When Ta2O5 (Pmmm) is measured, the volume is 12.73 Å³/atom (diffraction). At the MACE-MPA-0 (machine-learned potential) level, Ta2O5 [No. 139] shows an atomic volume of 19.0 A^3/atom.
At the TM level, Hf3Ta5N8 [Amm2] shows a formation energy per atom of -1.41 eV per atom.